Simulation summary

Calculations on delafossite CuRhO2 with PBE yield a lattice parameter a of 3.122 Å, a unit cell dimension c of 17.15 Å, a D_calc of 6.826 g/cm³, an average nearest-neighbor distance of 1.906 Å and a closest atom–atom distance of 1.853 Å. In experiments on it, a = 3.075, c = 17.165 Å (CsCl2I type).

With PBEsol, we obtain for Sb(Si) (next to 3 Mo, 5 Si and 2 W) in W2MoSi6 (space group C222) (1 in 24) a lattice parameter a of 4.605 Å, a b of 7.997 Å, a unit cell dimension c of 6.651 Å, a ⟨d_NN⟩ (dopant site, 10-fold coordination) of 2.713 Å and a change in average atomic volume of 2.074 %.

Calculations on FeCoNi (space group P3m1) with PBEsol yield a lattice parameter a of 2.456 Å, a unit cell dimension c of 6.094 Å, a D_calc of 9.050 g/cm³, an average nearest-neighbor distance of 2.456 Å and a closest atom–atom distance of 2.456 Å.

Calculations on Br(S) in W2SSeTe2 (space group P3m1) (1 in 4) with r²SCAN+rVV10 yield a lattice parameter a of 3.397 Å, a unit cell dimension c of 13.63 Å, a ⟨d_NN⟩ (dopant site, 3-fold coordination) of 2.657 Å and a change in average atomic volume of 1.204 %.

With PBEsol, we obtain for N(O) (next to 1 Ga and 2 Sc) in ScGaO3 (space group C2/m) (5.56% N) a lattice parameter a of 12.78 Å, a b of 3.171 Å, a unit cell dimension c of 5.973 Å, a ⟨d_NN⟩ (dopant site, 3-fold coordination) of 2.032 Å and a change in average atomic volume of 0.677 %.

With PBEsol, we obtain for D019 Ti3Sn a lattice parameter a of 5.835 Å and a unit cell dimension c of 4.698 Å. When it is measured, a = 5.92, c = 4.76 Å (D0_19).

With PBEsol, we obtain for F(O) (site 3 of 3) in Al4CO4 (space group Cmc2_1) (1 in 16) a lattice parameter a of 5.804 Å, a b of 8.526 Å, a unit cell dimension c of 9.178 Å, a ⟨d_NN⟩ (dopant site, 3-fold coordination) of 2.014 Å and a change in average atomic volume of 1.056 %.

With PBEsol, we obtain for natisite-type Li2TiGeO5 a lattice parameter a of 6.609 Å, a unit cell dimension c of 4.420 Å, a D_calc of 3.689 g/cm³, an average nearest-neighbor distance of 1.808 Å and an average bond length from Ge to its 4 closest atoms of 1.756 Å. Experimentally, it has a = 6.611, c = 4.437 Å (X-ray powder diffraction).

Calculations on Bi(Pb) (next to 4 Se and 2 Te) in Pb4TeSe3 (space group Pm-3m) (1 in 16) with PBEsol yield a lattice parameter a of 6.194 Å, a ⟨d_NN⟩ (dopant site, 6-fold coordination) of 3.040 Å and a change in average atomic volume of -0.265 %.

With LDA, we obtain for substitutional B on the Zn site in ordered Zn0.5Cd0.5Te (space group P-4m2) (1/8 substitution) a lattice parameter a of 4.351 Å, a unit cell dimension c of 6.239 Å, a ⟨d_NN⟩ (dopant site, 4-fold coordination) of 2.344 Å and a change in average atomic volume of -1.629 %.

With PBEsol, we obtain for a vanadium-for-Ti substitution in SrTiO3 (space group P4/mmm) (under +1.5% of biaxial strain in the (001) plane, 25% V) a lattice parameter a of 3.954 Å, a unit cell dimension c of 3.823 Å, a ⟨d_NN⟩ (dopant site, 6-fold coordination) of 1.926 Å and a change in average atomic volume of -0.835 %.

Calculations on Sc3InAlN5 (space group R3m) with PBEsol yield a lattice parameter a of 3.139 Å and a unit cell dimension c of 38.33 Å.

Calculations on CsI3 (space group Pnma) with PBEsol yield a lattice parameter a of 10.83 Å, a b of 6.779 Å and a unit cell dimension c of 10.07 Å. Experiment gives it a = 11.09, b = 6.86, c = 9.98 Å (diffraction, on the paper's own axes).

Calculations on In4N3As (space group Cm) with PBEsol yield a lattice parameter a of 13.79 Å, a b of 3.676 Å, a unit cell dimension c of 6.461 Å, a D_calc of 6.574 g/cm³, an average nearest-neighbor distance of 2.228 Å and an angle between the a and c axes of the conventional cell of 117.3 °.

With PBE, we obtain for a free-standing 2D crystal of BiSbS3 a lattice parameter a of 6.926 Å, a b of 11.98 Å, an average nearest-neighbor distance of 2.708 Å, a thickness t measured between outermost atomic centres of 6.583 Å and an average bond length from S to its 3 closest atoms of 2.781 Å.

With PBEsol, we obtain for Pb5SSe2Te2 (space group R3m) a lattice parameter a of 4.382 Å, a unit cell dimension c of 53.61 Å, a D_calc of 8.276 g/cm³, an average nearest-neighbor distance of 3.063 Å and a closest atom–atom distance of 2.983 Å.

Calculations on N substituting for S (next to 3 Nb) in TaNbSeSTe2 (space group P3m1) (1 in 6) with r²SCAN+D3(BJ) yield a lattice parameter a of 3.528 Å, a unit cell dimension c of 26.57 Å, a ⟨d_NN⟩ (dopant site, 3-fold coordination) of 2.030 Å and a change in average atomic volume of -0.714 %.

Calculations on As(Se) in WSeTe (space group P6_3mc) (1 in 8) with rVV10 yield a lattice parameter a of 3.487 Å, a unit cell dimension c of 13.51 Å, a ⟨d_NN⟩ (dopant site, 3-fold coordination) of 2.563 Å and a change in average atomic volume of -0.485 %.

With LDA, we obtain for Si(Al) (site 2 of 4) in InAl4As4Sb (space group Imm2) (1 in 12) a lattice parameter a of 4.102 Å, a b of 4.130 Å, a unit cell dimension c of 28.98 Å, a ⟨d_NN⟩ (dopant site, 4-fold coordination) of 2.507 Å and a change in average atomic volume of -0.244 %.

With PBE+D3(BJ), we obtain for Sc substituting for Hf in HfSnS4 (space group P2/m) (under +1.5% of biaxial strain in the (100) plane ({0001} on the underlying hexagonal axes), 1 in 4) a lattice parameter a of 5.597 Å, a b of 3.679 Å, a unit cell dimension c of 6.454 Å, a ⟨d_NN⟩ (dopant site, 6-fold coordination) of 2.586 Å and a change in average atomic volume of -2.304 %.

With PBE, we obtain for Te(Cl) (site 2 of 2) in CsRbO6Cl2 (space group R3m) (1 in 6) a lattice parameter a of 6.377 Å, a unit cell dimension c of 18.07 Å, a ⟨d_NN⟩ (dopant site, 3-fold coordination) of 1.857 Å and a change in average atomic volume of 1.056 %.

Calculations on WMoN2 (space group P6_3/mmc) with PBEsol yield a lattice parameter a of 2.838 Å and a unit cell dimension c of 11.37 Å.

Calculations on a sheet of CrOCl with PBEsol yield a lattice parameter a of 3.163 Å, a b of 3.840 Å and a thickness t measured between outermost atomic centres of 5.050 Å.

Calculations on Zn(Al) (site 2 of 3) in D023 ZrAl3 (3.33% Zn) with r2SCAN yield a lattice parameter a of 3.998 Å, a unit cell dimension c of 17.20 Å, a ⟨d_NN⟩ (dopant site, 12-fold coordination) of 2.909 Å and a change in average atomic volume of -0.126 %.

Calculations on LaCo2C2 (space group I4/mmm) with PBEsol yield a lattice parameter a of 3.334 Å and a unit cell dimension c of 10.61 Å.

Calculations on Bi2Te2Se (space group P2/m) with PBE+D3(BJ) yield a lattice parameter a of 7.437 Å, a b of 4.301 Å, a unit cell dimension c of 10.20 Å and an angle between the a and c axes of the conventional cell of 103.2 °.

With PBE, we obtain for C(N) (site 2 of 3) in HfZrTiN3 (space group C2) (1 in 15) a lattice parameter a of 5.504 Å, a b of 9.510 Å, a unit cell dimension c of 3.174 Å, a ⟨d_NN⟩ (dopant site, 6-fold coordination) of 2.220 Å and a change in average atomic volume of 0.467 %.

Calculations on a (010) surface slab of InGaAlAs3 (about 10 Å thick ({100} on the underlying tetragonal axes)) with PBE yield a lattice parameter a of 4.160 Å, a b of 17.68 Å, an average nearest-neighbor distance of 2.511 Å and a thickness t measured between outermost atomic centres of 8.986 Å.

Calculations on a free-standing 2D crystal of HfPtSe2Te2 with PBE (remark: doubtful: the cells may differ in a second way, such as a distortion that only some of them made, so their differences needn't come from the stated change) yield a lattice parameter a of 3.870 Å, a b of 6.379 Å and a thickness t measured between outermost atomic centres of 3.554 Å.

Calculations on Sn(In) in CuInSTe (space group I2_12_12_1) (12.5% Sn) with PBE yield a lattice parameter a of 5.941 Å, a b of 5.983 Å, a unit cell dimension c of 11.93 Å, a ⟨d_NN⟩ (dopant site, 4-fold coordination) of 2.798 Å and a change in average atomic volume of 0.755 %.

Calculations on Zn substituting for Ga (6-fold site) in GaAlO3 (space group Cm) (1 in 6) with PBEsol yield a lattice parameter a of 12.11 Å, a b of 2.982 Å, a unit cell dimension c of 5.724 Å, a ⟨d_NN⟩ (dopant site, 6-fold coordination) of 2.059 Å and a change in average atomic volume of 0.557 %.

With r2SCAN, we obtain for Al(Ge) (site 1 of 9) in Ge3Si (space group P1) (1 in 18) a lattice parameter a of 3.979 Å, a b of 6.849 Å, a unit cell dimension c of 10.54 Å, a ⟨d_NN⟩ (dopant site, 4-fold coordination) of 2.439 Å and a change in average atomic volume of 0.667 %.